Computed values

Task: estimate the EAM (force field) result for TiW (space group Cmmm, no. 65) (+1.2% shear strain between [010] and [100]).
Answer: min. optical phonon freq. at Γ (imag. as negative) 99.44 cm-1

Task: estimate the PET-MAD-S 1.6 (machine-learned potential) result for tantalum nitride (TaN) (space group P6̄m2, no. 187) (on the lattice of WN).
Answer: elastic stiffness coefficient c44 251.9 GPa

Q: What does MACE-MPA-0 (machine-learned potential) give for Mg₂CdZn₃O₆ (space group P3m1, no. 156)?
A: The compression modulus is 157 GPa.

Q: What does DFT-HSE06 give for Y₃InN₄ (space group C2/m, no. 12) (C2/m order with 46% unlike pairs) (remark: doubtful: it includes the strain energy of another functional's geometry)?
A: The energy relative to the C2/m ordering with 42% unlike pairs is 5.896 meV/atom.

Q: What does DFT-PBE give for Al₃SbAs₂ (space group P3m1, no. 156)?
A: The enthalpy of formation is -0.34 eV/atom.

Task: estimate the PBE+D3(BJ) result for Mo4SSe3Te4 (space group P3m1) (+0.8% biaxial strain in the (0001) plane).
Answer: energy relative to the unstrained structure 1.374 meV/atom and average in-plane stress (tensile positive) 1.471 GPa

Q: What does DFT (LDA) give for Ge₃ZrO₈ (space group Amm2, no. 38)?
A: The calculated lowest direct bandgap is 1.995 eV.

Task: estimate the GFN1-xTB (tight binding) result for In2Ga3AlP6 (space group Cm) (+3% uniaxial strain along [010]).
Answer: average volume per atom 23.5 Å³ per atom

Task: estimate the DFT-PBEsol result for GaAl₃As₃Sb (space group Imm2, no. 44).
Answer: enthalpy of formation -0.30 eV/atom

In the lab, unstrained ZnFe2O4 (spinel, Fd-3m) shows an ordered moment of 4 μB (for Fe, extrapolated to 0 K).
Q: What does PBE0 give for zinc ferrite (ZnFe₂O₄) (space group I4₁/amd, no. 141) (on the lattice of CdFe2O4)?
A: The maximum local spin moment is 4.227 μB.

Task: estimate the HSE06@PBE result for ordered Si₀.₂₅Ge₀.₇₅C (space group P4̄3m, no. 215).
Answer: calculated lowest direct bandgap 2.522 eV

In the lab, Al (Fm-3m) shows a volume of 16.60 Å³/atom (diffraction).
Q: What does DFT-r2SCAN give for Al (space group R-3c)?
A: The average volume per atom is 16.3 Å³ per atom.